tetradymite-type Sb₂SeTe₂ | LAK | longitudinal sound velocity 2.82 km s⁻¹ | transverse speed of sound 1.54 km s⁻¹ | θ_Debye 148 K
Nd₁₀OSe₁₄ [No. 142] | PBE | ΔEf -1.99 eV per atom
Pd2HfIn [Fm-3m] | BLYP | a 6.707 Å; vs expt.: a = 6.53 Å (polycrystal, powder XRD)
B₄U [No. 127] | revTPSS | magnetic moment per atom 0.00 Bohr magnetons per atom